monoclinic NiCu5 (010) surface in C2/m, thickness t = 3.8 Å by r2SCAN meta-GGA -> vacuum work function 4.61 eV
monoclinic TaSnTe4 in P2/m, ultrathin sheet, 1-layer-thick film by r2SCAN meta-GGA -> vacuum work function 5.18 eV
iron, (111) surface slab, thickness of about 8 Å, with substitution of the outermost Fe by Ag by DFT-LDA -> vacuum work function 4.56 eV
monoclinic Ni2GeSi (010) surface in P2_1/m, thickness t = 10.1 Å by DFT (PBE) -> vacuum work function 4.75 eV
trigonal W2Mo (10-10) surface in P-3m1, thickness t = 3.8 Å by DFT (PBE) -> vacuum work function 4.26 eV
orthorhombic MoFeP (001) surface in Pnma, thickness t = 13.3 Å by DFT (PBEsol) (remark: doubtful) -> vacuum work function 4.34 eV
trigonal VSSe in P3m1, ultrathin sheet, 3L by DFT-LDA -> vacuum work function 5.20 eV
orthorhombic PdNiGeSi (100) surface in Pmn2_1, thickness t = 3.4 Å by DFT (PBEsol) -> vacuum work function 4.74 eV
cubic nickel monoaluminide (001) surface in P2_13, thickness t = 11.6 Å by DFT (PBE) -> vacuum work function 4.33 eV; vs experimental value: NiAl (Pm-3m): work function 4.8 eV (single crystal, (110) face)
ZnSb2 in Pa-3, (001) surface, 13.1 Å film by r2SCAN+D4 -> vacuum work function 4.76 eV
CoCuAl2 in Pmn21, (100) surface, 8.3 Å film by DFT (PBEsol) -> vacuum work function 4.65 eV
CoFe, (110) surface slab, thickness of about 10 Å, with substitution of the outermost Fe by Ag by DFT (PBE) -> vacuum work function 4.72 eV